{"formula": "HfTiB2", "sg": "P21/m", "case": "neutral Ti vacancy, 32-atom cell", "xc": "PBE", "electronic density of states near the Fermi level (within about 0.4 eV) [states/eV per atom]": 0.558}
{"formula": "TiSi", "sg": "Cmmm", "case": "(010) surface, 8.4 Å film", "xc": "revPBE", "electronic density of states near the Fermi level (within about 0.2 eV) [states/eV per atom]": 0.860}
{"formula": "rhombohedral ScGaO3", "sg": "#161", "xc": "r2SCAN", "V/N [Å3/atom]": 11}
{"formula": "rock-salt PbSe", "sg": "Fm-3m", "case": "(001) surface, 15.6 Å film", "xc": "rSCAN", "E_vac − E_VBM [eV]": 4.7}
{"formula": "orthorhombic ordered Si0.5Ge0.5", "sg": "#51", "case": "neutral silicon vacancy (V_Si), +3% equibiaxial strain in (010) ∥ cubic {110}, supercell size: 32 atoms, μ at the Si-rich limit", "xc": "PBEsol", "E_f [eV]": 3.2}
{"formula": "rhombohedral Li2TaNbO6", "sg": "#146", "case": "neutral lithium vacancy (V_Li) (site 1 of 2), 40-atom supercell, referenced to the pure elements", "xc": "PBEsol", "E_f [eV]": 5.6}
{"formula": "tetragonal ordered Cd0.5Hg0.5Te", "sg": "#115", "xc": "r2SCAN", "Debye temperature from elastic constants [K]": 146.8}
{"formula": "trigonal In2GaPAs2", "sg": "#156", "case": "(11-20)-oriented surface, 4.2-Å-thick slab", "xc": "PBE", "computed direct gap Eg,dir [eV]": 1.779}
{"formula": "baddeleyite-type hafnia", "xc": "PET-MAD-S 1.6 (machine-learned potential)", "V/N [Å3/atom]": 12, "expt.": "volume 11.53 Å³/atom (diffraction)"}
{"formula": "L12 Fe3Ni", "sg": "Pm-3m", "xc": "MEAM (force field)", "mixing energy relative to Ni and Fe in the Fm-3m structure [meV atom⁻¹]": -11.07}
{"formula": "delafossite silver indium oxide", "sg": "#166", "case": "(11-20)-oriented surface, 4.9-Å-thick slab", "xc": "LAK", "EA [eV]": 4.3}
{"formula": "trigonal InGaSSe", "sg": "#156", "xc": "PBE+D3(BJ)", "V/N [Å3/atom]": 25}
{"formula": "Hf2S", "sg": "P63/mmc", "xc": "PBE", "remark": "doubtful", "electronic density of states near the Fermi level (within about 0.4 eV) [states/eV per atom]": 0.427}
{"formula": "rhombohedral ScZnInO4", "sg": "#160", "case": "aluminum-on-zinc substitution (Al_Zn), 1 of 4 replaced", "xc": "PBEsol", "computed maximum gap around the Fermi energy [eV]": 1.908, "computed E_LUMO − E_HOMO [eV]": 0.000}
{"formula": "zinc blende magnesia", "case": "(110)-oriented surface, 16.3-Å-thick slab", "xc": "HSE06+D3(BJ)", "E_vac − E_VBM [eV]": 6.7, "expt.": "MgO (Fm-3m): ionisation energy 6.7 eV (MIES)"}
{"formula": "CrB-type nickel monoboride", "case": "neutral nickel vacancy (V_Ni), B-rich limit, 24-atom supercell", "xc": "PET-OMAD-S (machine-learned potential)", "E_f [eV]": 1.4}
{"formula": "hexagonal VMoN2", "sg": "#187", "case": "(11-20)-oriented surface, 7.1-Å-thick slab", "xc": "LDA", "electronic density of states near the Fermi level (within about 0.2 eV) [states/eV per atom]": 0.579}
{"formula": "Cu2Sb", "sg": "P4/nmm", "xc": "PET-MAD-S 1.6 (machine-learned potential)", "formation energy from the elements [eV/atom]": 0.0, "expt.": "formation enthalpy -12.6 kJ/mol, or -0.0435 eV/atom (γ)"}
{"formula": "trigonal RuCo2", "sg": "#164", "xc": "SevenNet-l3i5 (machine-learned potential)", "remark": "not the ground state", "formation energy from the elements [eV/atom]": 0.1}
{"formula": "stannic oxide (SnO2)", "case": "(010) thin film, thickness ~12 Å, S replacing the outermost O atoms", "xc": "LAK", "EA [eV]": 5.6}
{"formula": "orthorhombic BaIn2Al2", "sg": "#44", "case": "(010)-oriented surface, 7.1-Å-thick slab", "xc": "PBEsol", "mean NN distance [Å]": 2.920, "film thickness (nucleus to nucleus) [Å]": 5.256, "shortest interatomic contact [Å]": 2.696}
{"formula": "Ga2AlAs3", "sg": "P3m1", "case": "(11-20) surface, 4.1 Å film", "xc": "SCAN", "EA [eV]": 3.7}
{"formula": "orthorhombic Li3PS2Se2", "sg": "#42", "xc": "PBE", "unit cell dimension a [Å]": 8.160, "b [Å]": 8.188, "c-axis lattice parameter [Å]": 10.34}
{"formula": "Cs2Tl2BrCl5", "sg": "I4mm", "xc": "PBEsol", "V/N [Å3/atom]": 35}